DFT results

| Crystal | Space group | Case | observed | Theory | Remark | Result |
|---|---|---|---|---|---|---|
| thortveitite-type Lu2Si2O7 | - | Cr_{Si} center, on 1 of 6 sublattice sites | - | GGA-PBEsol | doubtful: two programs disagree under PBEsol | maximum local spin moment 1.536 Bohr magnetons |
| Ag2SnTiS4 | Pmn21 | Li substituting for Sn, 1 in 4 | - | DD-r2SCANH | - | maximum local spin moment 0.108 Bohr magnetons |
| LiCuRuBr6 | R3 | - | - | rev-vdW-DF2 | - | maximum local spin moment 0.942 Bohr magnetons; energy relative to the composition-weighted average of Li2RuBr6 and Cu2RuBr6 in their R-3 forms -12.89 meV atom⁻¹ |
| SrFeO6I | P312 | - | - | mTASK | not the ground state | maximum local spin moment 4.296 Bohr magnetons |
| CsLiTeCl6 | P312 | neutral Cs_{i} center, calculated in a cell of 27 atoms | - | r²SCAN | - | maximum local spin moment 0.142 Bohr magnetons |
| HfVSi2O7 | C2 | - | - | r2SCAN+D3(BJ)-ATM | - | maximum local spin moment 2.398 Bohr magnetons |
| Ca4IrO6 | R-3c | - | ordered moment = 0.42 μB (for Ir, taking the moments' arrangement from a calculation, at 4 K, by neutron diffraction, on a powder) | TASK | - | maximum local spin moment 0.617 Bohr magnetons |
| Co2Pt2NiAl(110) | P4mm | film 3.8 angstroms in thickness | - | r²SCAN | - | maximum local spin moment 2.267 Bohr magnetons |
| ZnVO3(001) | P-1 | film 19.9 angstroms in thickness | - | HSE | - | maximum local spin moment 0.802 Bohr magnetons |
| Sr4MoAlO8 | Cmmm | neutral Mo_{i} center, calculated in a cell of 28 atoms | - | r2SCAN+D3(BJ) | doubtful: differences from other cells or methods may come from unequal k-meshes, smearings or other settings | maximum local spin moment 2.168 Bohr magnetons |
| FeGe11N12O6 | P1 | - | - | LDA+U | - | maximum local spin moment 3.621 Bohr magnetons |
| NiWO4 | P2/c | - | ordered moment = 2.25 μB (for Ni, by neutron diffraction, on a single crystal) | BEEF-vdW | not the ground state | maximum local spin moment 1.577 Bohr magnetons |
| beta-H2CoO2 | - | isolated sheet, 2-layer stack | - | HSE | - | maximum local spin moment 2.713 Bohr magnetons |
| VPtSe4 | C2/m | - | - | HSE06+D3(BJ) | - | maximum local spin moment 1.325 Bohr magnetons |
| chalcopyrite-type AgFeS2 | - | - | - | TM | - | maximum local spin moment 3.247 Bohr magnetons |
| MgRuO4 | - | (001)-cut slab, ~10 Å thick, indexed on the ordered crystal's axes, outermost O replaced by Se | - | HSE | - | maximum local spin moment 1.457 Bohr magnetons |
| CaLaFeSnO6 | Pc | - | - | GGA-PBEsol | not the ground state | maximum local spin moment 3.885 Bohr magnetons |
| beta-MgMoO4 | - | Ga_{Mg} center (site 2 of 2), 25% Ga substitution | - | r²SCAN | doubtful: differences from other cells or methods may come from unequal k-meshes, smearings or other settings | maximum local spin moment 0.173 Bohr magnetons |
| Ba4Sr4Ge4AsSe15 | Cm | - | - | LAK | - | maximum local spin moment 0.358 Bohr magnetons |
| MnSbS2Cl(010) | Pnma | film 7.5 angstroms in thickness | - | HSE | not the ground state | maximum local spin moment 4.516 Bohr magnetons |
| Mn2VPO7 | Cm | - | - | r²SCAN | - | maximum local spin moment 4.191 Bohr magnetons |
| Rb3RhH6 | Fm-3m | Ba_{Rb} center (6-fold site), on 1 of 12 sublattice sites | - | r²SCAN | - | maximum local spin moment 0.102 Bohr magnetons |
| PaCl4 | I41/amd | - | - | PBEsol+SOC | doubtful | maximum local spin moment 0.493 Bohr magnetons; largest absolute orbital contribution to an atom's magnetic moment 1.054 Bohr magnetons |
| TiVCoAl | F-43m | (110) surface, 4.2 Å film | - | r²SCAN | - | maximum local spin moment 2.476 Bohr magnetons |
| Ba2CoPtO6 | Fm-3m | - | - | HISS | not the ground state | maximum local spin moment 3.367 Bohr magnetons |
| CuZn2P2O8 | P-1 | - | - | r2SCAN+D3(BJ) | - | maximum local spin moment 0.704 Bohr magnetons |
| Fr2PdBr6 | Fm-3m | neutral V_{Fr} center, calculated in a cell of 36 atoms | - | GGA-PBEsol | - | maximum local spin moment 0.039 Bohr magnetons |
| CuAuF5 | C2/c | - | - | LDA+U | - | maximum local spin moment 0.728 Bohr magnetons |
| AgCuF6(10-10) | R-3 | film 4.5 angstroms in thickness | - | GGA-PBEsol | - | maximum local spin moment 0.000 Bohr magnetons |
| MnBiS2Br(100) | C2/m | film 6.2 angstroms in thickness | - | HSE | not the ground state | maximum local spin moment 4.571 Bohr magnetons |
| Y3VO6 | R-3 | - | - | r²SCAN | - | maximum local spin moment 1.681 Bohr magnetons |
| Fr2TlRhF6 | Fm-3m | Zn_{Tl} center, on 1 of 4 sublattice sites | - | HSE | - | maximum local spin moment 0.422 Bohr magnetons; calculated energy of the lowest unoccupied state relative to the highest occupied state 0.721 eV |